{"formula": "α-PtO2", "sg": "P-3m1, trigonal", "case": "ultrathin sheet, number of layers: 2", "xc": "HSE06@PBE", "ionization potential [eV]": 8.1}
{"formula": "SiO2", "sg": "C2221", "case": "(110) surface, 4.3 Å film", "xc": "PBE+D3(BJ)", "calculated min. direct gap [eV]": 5.618, "lab value": "bulk SiO2 (P42/mnm): optical gap = 8.75 eV (single crystal, 290 K, optical absorption threshold)"}
{"formula": "ordered AlAs0.75Sb0.25", "sg": "R3m, rhombohedral", "xc": "HSE06", "calculated bandgap energy [eV]": 1.4}
{"formula": "Ca2GeO4", "sg": "P21/c, monoclinic", "case": "neutral Ge antisite on the Ca site (GeCa) (site 2 of 2), 28-atom supercell, referenced to the pure elements", "xc": "r2SCAN", "formation energy [eV]": 5.4}
{"formula": "ordered GaP0.4As0.6 (100) surface", "sg": "Imm2, orthorhombic", "case": "thickness t = 7.9 Å", "xc": "HSE06@PBE", "ionization potential [eV]": 5.5}
{"formula": "Na2BrF (110) surface", "sg": "P4/mmm, tetragonal", "case": "thickness t = 8.4 Å", "xc": "rSCAN", "remark": "doubtful: it includes the strain energy of another functional's geometry", "surface energy σ [J/m2]": 0.0}
{"formula": "PbBaF6", "sg": "R-3m, rhombohedral", "case": "neutral F monovacancy (VF), in-plane strain: +1.6% biaxial, plane: (0001), cell size: 24 atoms, μ_i = μ_i(pure element)", "xc": "SevenNet-l3i5+D3(BJ) (machine-learned potential)", "formation energy [eV]": 2.5}
{"formula": "SrCa2F6", "sg": "Immm", "xc": "HSE06@PBE", "calculated min. direct gap [eV]": 9.150}
{"formula": "RbAuSe", "sg": "Cmcm", "case": "neutral Au-on-Se antisite, under +1.6% of biaxial strain in the (100) plane, 24-atom cell, from the pure elements", "xc": "PBE+D3(BJ)", "remark": "doubtful: it includes the strain energy of another functional's geometry", "formation energy [eV]": 3.2}
{"formula": "Cu2SrO3", "sg": "Pmmn, orthorhombic", "case": "La atom occupying a Sr lattice site (LaSr), 1 in every 8 substituted", "xc": "PBE", "substitutional energy [eV]": -1.8}
{"formula": "AgCaAs", "sg": "P-62m, hexagonal", "xc": "r2SCAN", "max. Γ phonon freq. (computed cell) [cm^-1]": 237.3}
{"formula": "ReMoS4", "sg": "P-1, triclinic", "xc": "LDA", "average DOS within approximately ±0.4 eV of the Fermi level [states/eV per atom]": 0.413}
{"formula": "CrVP2Se8", "sg": "C2, monoclinic", "case": "ultrathin sheet, 1-layer", "xc": "rVV10", "average DOS within approximately ±0.2 eV of the Fermi level [states/eV per atom]": 0.393, "spin polarization P close to the Fermi level [%]": 72.98, "maximum local spin moment [μ_B]": 2.700}
{"formula": "ordered LuAl0.25Ga0.75O3", "sg": "R3, rhombohedral", "xc": "MS2", "remark": "doubtful: it includes the strain energy of another functional's geometry", "heat of formation [eV per atom]": -3.0}
{"formula": "CaMgS2", "sg": "R-3m", "case": "(10-10) surface, 5.6 Å film", "xc": "LDA", "ionization potential [eV]": 4.5}
{"formula": "ordered Sb2S1.5Te1.5", "sg": "Cm, monoclinic", "xc": "HSE06@PBE", "calculated bandgap energy [eV]": 0.5}
{"formula": "NbSeTe", "sg": "Cm, monoclinic", "case": "neutral Se antisite on the Te site (SeTe) (site 1 of 3), periodic cell with 27 atoms", "xc": "PBEsol", "average DOS within approximately ±0.4 eV of the Fermi level [states/eV per atom]": 0.431}
{"formula": "GeSn2S3Se3", "sg": "Cm, monoclinic", "xc": "rev-vdW-DF2", "remark": "doubtful", "hole effective mass (harmonic mean over directions) [m_0]": 1.383}
{"formula": "GaScYN3", "sg": "P3m1, trigonal", "xc": "PBE", "unit cell dimension a [Å]": 3.266, "length of lattice vector c [Å]": 7.772}
{"formula": "GeAsSe", "sg": "Pnna, orthorhombic", "case": "ultrathin sheet, number of layers: 2", "xc": "PBEsol+D3(BJ)", "electron affinity (EA) [eV]": 4.0}
{"formula": "BiSbSe3", "sg": "R3m", "case": "sheet, 2 layers", "xc": "r2SCAN+D3(BJ)", "remark": "doubtful", "electron affinity (EA) [eV]": 4.9}
{"formula": "AgLiF4", "sg": "P21/c, monoclinic", "xc": "HSE06@PBE", "calculated min. direct gap [eV]": 3.758}
{"formula": "SnGeSiN4", "sg": "I212121", "case": "Al substituting for Sn, 1 in 4", "xc": "PBEsol", "unit cell dimension a [Å]": 6.741, "b-axis length [Å]": 6.926, "length of lattice vector c [Å]": 6.920, "average bond length at the dopant site (4 nearest neighbors) [Å]": 1.882, "volumetric strain based on volume per atom [%]": -2.052}
{"formula": "PdNa2I2Br4", "sg": "I4/mmm, tetragonal", "xc": "PBEsol", "heat of formation [eV per atom]": -0.9}
{"formula": "IrLaP (110) surface", "sg": "I41md, tetragonal", "case": "thickness t = 4.4 Å", "xc": "optB88-vdW", "WF [eV]": 3.1}
{"formula": "SnPbO2", "sg": "P21/m, monoclinic", "case": "ultrathin sheet, number of layers: 2", "xc": "rev-vdW-DF2", "calculated bandgap energy [eV]": 1.4}
{"formula": "AlIn2ScO6", "sg": "R3, rhombohedral", "case": "Ti atom occupying a Sc lattice site (TiSc), 1 in every 4 substituted", "xc": "PBEsol", "unit cell dimension a [Å]": 5.264, "length of lattice vector c [Å]": 14.11, "average bond length at the dopant site (6 nearest neighbors) [Å]": 2.022, "volumetric strain based on volume per atom [%]": -0.050}
{"formula": "AlInScY2N5", "sg": "Imm2, orthorhombic", "xc": "r2SCAN", "remark": "doubtful: the cell and its end members may not have kept one structure", "Sc3InAlN5–Y3InAlN5 mixing energy (Imm2 endmembers as reference) [meV atom⁻¹]": 9.715}
{"formula": "ordered Nb0.5Ta0.5SSe", "case": "ultrathin sheet", "xc": "r2SCAN", "remark": "doubtful", "average DOS within approximately ±0.4 eV of the Fermi level [states/eV per atom]": 0.620}
{"formula": "face-centered cubic Ag (001) surface", "case": "thickness t = 8.1 Å", "xc": "vdW-DF", "WF [eV]": 4.0, "lab value": "work function = 4.64 eV (fcc, single crystal, (001) face)"}
{"formula": "MgGeO3", "sg": "C2/m, monoclinic", "xc": "PBE+D3(BJ)", "hole effective mass (harmonic mean over directions) [m_0]": 2.932}
{"formula": "PbSn4Te5", "sg": "I4/mmm", "case": "(110) surface, 12.9 Å film", "xc": "PBE", "surface energy σ [J/m2]": 0.1}